Computed values

v2-sregTM predicts that Sr$_6$AgPt (space group P3, trigonal) has a calculated energy band gap of 0.0 eV.

r2SCAN gives Li$_3$MoO$_3$Br$_3$ (space group R3, rhombohedral) a heat of formation of -1.8 eV per atom.

PET-OMat-S (machine-learned potential) gives Ag$_2$MnCl$_4$ (space group I$\bar{4}$, tetragonal) an average volume per atom of 29 Å³/atom.

PBEsol predicts that AgZn$_2$AlTe$_4$ (space group I$\bar{4}$2m, tetragonal) has a G$_H$ of 20.77 GPa, an E$_{Hill}$ of 54.74 GPa, an elastic stiffness coefficient c$_{11}$ of 68.12 GPa, an elastic stiffness coefficient c$_{12}$ of 40.68 GPa and an elastic stiffness coefficient c$_{13}$ of 41.62 GPa.

AM05+SOC gives Ba$_2$V$_2$O$_5$ (space group P4/mmm, tetragonal) a density of states within about 0.2 eV of the Fermi energy of 0.446 states/eV per atom.

PBEsol gives Tl$_2$AuI$_3$Br$_2$ (space group P$\bar{1}$, triclinic) (remark: doubtful: the gap is so narrow that the bands may be inverted) an average electron effective mass of 0.10 mₑ.

HSE06+D3 predicts that MgSn$_2$O$_3$ (space group C2/m, monoclinic) (ε$_{biax}$ = -1% in the (001) plane) has an average volume per atom of 16 Å³/atom.

PBEsol predicts that ordered Ge$_{0.5}$Si$_{0.5}$O$_2$ (space group Cmmm, orthorhombic) (in the SnSiO$_4$ lattice) has a lowest zone-centre optic mode frequency (negative when imaginary) of 167.7 1/cm.

HSE06 gives ordered MnAl$_{2.5}$Ga$_{0.5}$ (space group Pbam, orthorhombic) (remark: not the ground state) an average volume per atom of 16 Å³/atom.

HSE06 gives ordered BaSrSi$_{0.5}$Ge$_{0.5}$ (space group P$\bar{4}$m2, tetragonal) (remark: doubtful) an average electron effective mass of 0.98 mₑ.

HSE03 gives CaAlCl$_6$ (space group Fm$\bar{3}$m, cubic) a calculated energy band gap of 0.0 eV.

PBEsol predicts that Ba$_2$Au$_3$Ge (space group Imm2, orthorhombic) has a density of states within about 0.2 eV of the Fermi energy of 0.489 states/eV per atom.

HSE06 predicts that B$_7$As$_3$Sb$_4$ (space group R3, rhombohedral) (ε$_{biax}$ = -2.4% in the (0001) plane) has a relative change in the (0001) interplanar spacing of 0.638 %.

HSE06+D3(BJ) predicts that NbW$_3$Se$_7$Te (space group P3m1, trigonal) (+1.5% strain applied along the [1$\bar{1}$00] axis) has a calculated energy band gap of 0.0 eV.

MACE-MPA-0 (machine-learned potential) predicts that V$_6$PdPt (space group Pm$\bar{3}$, cubic) (remark: without LO-TO splitting) has a top zone-centre optical mode of 203 1/cm.

EAM (force field) predicts that Ag$_7$Al (space group Fmmm, orthorhombic) has a B$_0$ of 99 GPa.

PET-OMat-S (machine-learned potential) predicts that ordered Hf$_{0.2}$Zr$_{0.8}$N (space group I4/mmm, tetragonal) (ε$_{biax}$ = +0.75% in the (110) plane) has a strain energy E$_s$ of 2.283 meV/atom and a ⟨σ$_∥$⟩ (tension positive) of 3.927 GPa.

SCAN predicts that TiSi (space group P4/mmm, tetragonal) (in the TiAl lattice) has an average band velocity magnitude at E$_F$ of 4.621 10⁵ m/s.

HSE06 gives HfTi2Ga4 (space group Immm) a B$_0$ of 125 GPa.

HSE06 gives Ta$_3$MoN$_2$ (space group P3m1, trigonal) (ε$_{biax}$ = +1.5% in the (0001) plane) a density of states within about 0.2 eV of the Fermi energy of 0.413 states/eV per atom, a strain energy E$_s$ of 5.612 meV/atom and a ⟨σ$_∥$⟩ (tension positive) of 5.194 GPa.

r2SCAN predicts that Ag$_5$Ge (space group R32, rhombohedral) has a calculated energy band gap of 0.0 eV.

MS-PBEl gives LaCu$_3$Al$_2$ (space group P6/mmm, hexagonal) a calculated energy band gap of 0.0 eV.

LDA predicts that Au6InSb (space group Pmm2) (remark: doubtful: it includes the strain energy of another functional's geometry) has a heat of formation of 0.0 eV per atom.

HSE06 predicts that ThZrTiO6 (space group Cm) (+0.8% uniaxial strain along [100]) has an average volume per atom of 14 Å³/atom.

PET-OMat-S (machine-learned potential) gives Co$_3$Pb (space group Cmcm, orthorhombic) a lowest zone-centre optic mode frequency (negative when imaginary) of 54.96 1/cm.

WC gives Mg$_2$Pb$_3$S$_3$Se$_2$ (space group R$\bar{3}$m, rhombohedral) a heat of formation of -0.8 eV per atom.

SevenNet-0 (machine-learned potential) gives SrRh$_2$O$_6$ (space group P$\bar{3}$1m, trigonal) a heat of formation of -1.2 eV per atom.

r²SCAN+D3(BJ) gives PdGeSe4 (space group P2/m) (+3% biaxial strain in the (100) plane, other dimensions held) an avg. NN distance r$_{NN}$ of 2.536 Å, a shortest Ge–neighbor distance in the first coordination shell of 2.550 Å and a longest Ge bond length in the first coordination shell of 2.594 Å.

r2SCAN predicts that Pb3CdS2Se2 (space group R-3m) has an a of 4.200 Å, a c-axis length of 41.28 Å, a ρ$_{calc}$ of 7.551 g/cc and an avg. NN distance r$_{NN}$ of 2.946 Å.

Measurements on C7H3F2N (P21/m) at ambient pressure find a volume of 11.80 Å³/atom (172 K, diffraction). PET-OMat-S+D3(BJ) (machine-learned potential) gives C$_7$H$_3$F$_2$N (space group P2$_1$/m, monoclinic) (3 GPa) an average volume per atom of 10 Å³/atom.

LDA gives HfSnSe$_2$Te$_2$ (space group P3m1, trigonal) a density of states within about 0.4 eV of the Fermi energy of 0.275 states/eV per atom.

PBEsol+SOC predicts that VFePdNi (space group P2/m) (on the lattice of MnFePdNi) has a density of states within about 0.2 eV of the Fermi energy of 1.020 states/eV per atom, a maximum atom-resolved spin moment of 2.540 Bohr magnetons and a maximum on-site orbital magnetic moment (absolute value) of 0.053 Bohr magnetons.